First-principles data

Calculations on CrBr$_{3}$ (R$\bar{3}$) with LDA yield a volume of 24.7 Å³/atom. In experiments on it, the volume is 25.74 Å³/atom (diffraction).

Calculations on Zr4AsP7 (Pm) with PET-OMat-S (machine-learned potential) yield a volume of 17.2 Å³/atom.